DFT results

At the PBE level, HfO₄Zr [P4̄m2, No. 115] ((001) in-plane biaxial strain of -1.6%) shows a calculated smallest direct gap of 4.458 eV.
At the WC level, layered perovskite MoO₄Sr₂ [I4/mmm, No. 139] shows a density of states within about 0.2 eV of the Fermi level of 0.354 states/eV per atom.
According to PET-OMAD-S (machine-learned potential), As₂Ca₂OSr₂ [Cmm2, No. 35] ((100) in-plane biaxial strain of +2%) has a volume of 25.2 Å³/atom.
According to revPBE, CaO₆SrTi₂ [P4/mmm, No. 123] (remark: doubtful: it includes the strain energy of another functional's geometry) has a formation energy of -3.17 eV/atom.
At the EAM (force field) level, TiAgAl2 [Fm-3m] shows a lowest optical phonon at the zone centre (negative if imaginary) of 129.8 cm⁻¹.
As measured, Li (P63/mmc) has a volume of 21.34 Å³/atom (78 K, diffraction). At the PBEsol level, hcp Li [P63/mmc] shows a volume of 20.2 Å³/atom.
In experiments on Li2O (Fm-3m), the band gap is 8.0 eV (single crystal). At the PBEsol level, Li₂O [Pn3̄m, No. 224] shows a calculated band gap of 2.69 eV.
According to r2SCAN+SOC, Pb₃Th [Pm3̄m, No. 221] has a formation energy of -0.37 eV/atom.